{"compound": "TiOCl", "space_group": "Pmmn", "measured": "volume 17.14 Å³/atom (diffraction)", "method": "rev-vdW-DF2", "atomic volume [A^3/atom]": 16}
{"compound": "BeMg₃S₂Se₂", "space_group": "R3m", "system": "-1.5% equibiaxial strain in (101̄0)", "method": "PBEsol", "atomic volume [A^3/atom]": 22}
{"compound": "LaCuSb2O7Cl", "space_group": "P4/mmm", "system": "at 6 GPa", "method": "r2SCAN", "atomic volume [A^3/atom]": 14}
{"compound": "MgInGaSiO6", "space_group": "R3", "method": "BEEF-vdW", "atomic volume [A^3/atom]": 10}
{"compound": "SrPdNiAl₅", "space_group": "Imm2", "method": "PET-OMat-S (machine-learned potential)", "atomic volume [A^3/atom]": 18}
{"compound": "C4H9NO4Se", "space_group": "Pc", "system": "at 1.5 GPa", "method": "PET-MAD-S 1.6+D3(BJ) (machine-learned potential)", "atomic volume [A^3/atom]": 9}
{"compound": "tellurite (TeO₂)", "system": "-3% equibiaxial strain in (001)", "measured": "unstrained TeO2 (Pbca): volume 15.36 Å³/atom (diffraction)", "method": "HSE06+D3", "atomic volume [A^3/atom]": 15}
{"compound": "Ti₄Al₂CN", "space_group": "P3̄1m", "system": "P = 10 GPa", "method": "r2SCAN", "atomic volume [A^3/atom]": 13}
{"compound": "MoCl₆", "space_group": "P3̄1m", "system": "P = 1 GPa", "method": "rev-vdW-DF2", "atomic volume [A^3/atom]": 23}
{"compound": "LaPd₃Ge", "space_group": "Imma", "method": "r2SCAN", "atomic volume [A^3/atom]": 20}
{"compound": "Zr₄CrAlN₂", "space_group": "P6̄m2", "method": "PBEsol", "remark": "doubtful", "atomic volume [A^3/atom]": 15}
{"compound": "CaIrAlSn", "space_group": "Cmc2₁", "system": "P = 2 GPa", "method": "HISS", "atomic volume [A^3/atom]": 20}
{"compound": "In₇GaAs₄Bi₄", "space_group": "Pm", "system": "uniaxially strained by +1% along [010]", "method": "PBEsol", "atomic volume [A^3/atom]": 32}
{"compound": "CH4N2S", "space_group": "P21/c", "system": "at 4 GPa", "measured": "CH4N2S (P21/c) at ambient pressure: volume 11.88 Å³/atom (diffraction)", "method": "rVV10", "atomic volume [A^3/atom]": 10}
{"compound": "CoCuIn", "space_group": "I4mm", "method": "MACE-MPA-0 (machine-learned potential)", "atomic volume [A^3/atom]": 14}
{"compound": "Na₂H₄InO₄Cl", "space_group": "P4/nmm", "method": "PBEsol", "atomic volume [A^3/atom]": 13}
{"compound": "HfV3O6", "space_group": "R-3", "system": "-0.8% biaxial strain in the (0001) plane", "method": "PET-MAD-S 1.6 (machine-learned potential)", "atomic volume [A^3/atom]": 12}
{"compound": "Zr4Pt4SnGeSi2", "space_group": "Pm", "system": "-2.4% uniaxial strain along [001]", "method": "r2SCAN", "atomic volume [A^3/atom]": 20}
{"compound": "YWAs₃", "space_group": "P2₁/m", "system": "-0.5% equibiaxial strain in (001)", "method": "MACE-MPA-0 (machine-learned potential)", "atomic volume [A^3/atom]": 30}
{"compound": "W₃CrO₁₂", "space_group": "Cm", "system": "P = 15 GPa", "method": "PET-OMat-S (machine-learned potential)", "atomic volume [A^3/atom]": 13}
{"compound": "La₄Ag₃Au", "space_group": "P4/mmm", "system": "P = 1 GPa", "method": "r2SCAN", "atomic volume [A^3/atom]": 27}
{"compound": "Zr₅SSe₉", "space_group": "P3m1", "system": "-1% equibiaxial strain in (0001)", "method": "rVV10", "atomic volume [A^3/atom]": 25}
{"compound": "Ga₅Al₃N₄As₄", "space_group": "R3m", "method": "r2SCAN", "atomic volume [A^3/atom]": 17}
{"compound": "Mg₆SnSiNF", "space_group": "F4̄3m", "system": "uniaxially strained by -1.6% along [111]", "method": "PBEsol", "atomic volume [A^3/atom]": 16}
{"compound": "Ba4Sn2SO7", "space_group": "C2/m", "method": "r2SCAN+rVV10", "atomic volume [A^3/atom]": 18}
{"compound": "CsCd4Bi3", "space_group": "P4/mmm", "method": "PBEsol+D3(BJ)", "remark": "doubtful: it relaxed to a cell whose proportions differ from the given one's by over 8%", "atomic volume [A^3/atom]": 30}
{"compound": "Y₄AlIn₃O₁₂", "space_group": "P1̄", "method": "r2SCAN", "atomic volume [A^3/atom]": 12}
{"compound": "Ca₅Pb₄Al", "space_group": "P4/mmm", "system": "P = 0.5 GPa", "method": "PBEsol", "atomic volume [A^3/atom]": 28}
{"compound": "CaLaCuSSe₂", "space_group": "Cmcm", "method": "GAM", "atomic volume [A^3/atom]": 25}
{"compound": "Ni₂PSb₂Cl", "space_group": "P2₁", "method": "PBEsol", "atomic volume [A^3/atom]": 17}
{"compound": "YSc₂Hf₃N₆", "space_group": "C2/m", "system": "+1% equibiaxial strain in (010)", "method": "PET-OMAD-S (machine-learned potential)", "atomic volume [A^3/atom]": 12}
{"compound": "AuAgCl6", "space_group": "P312", "system": "at 1.5 GPa", "method": "HSE06", "atomic volume [A^3/atom]": 23}